We ran rev-vdW-DF2 on W$_{3}$MoS$_{6}$Se$_{2}$ [Cm, #8] (-1.6% uniaxial strain parallel to [001]) (remark: doubtful) and found that its electron effective mass is 0.51 m0.
We ran GGA-PBEsol on PtCo$_{2}$Si$_{6}$ [Immm, #71] and found that its V/N is 13.5 Å³ per atom.
When Ga$_{4}$InAs$_{4}$Sb [R3m, #160] is calculated with DFT-LDA, the V/N is 24.4 Å³ per atom.
When cubic TiSrO$_{3}$ (at p = 7.5 GPa) is calculated with rigid-ion Morse (force field), the V/N is 11.6 Å³ per atom. In experiments on TiSrO3 (Pm-3m) at ambient pressure, the volume is 11.85 Å³/atom (diffraction).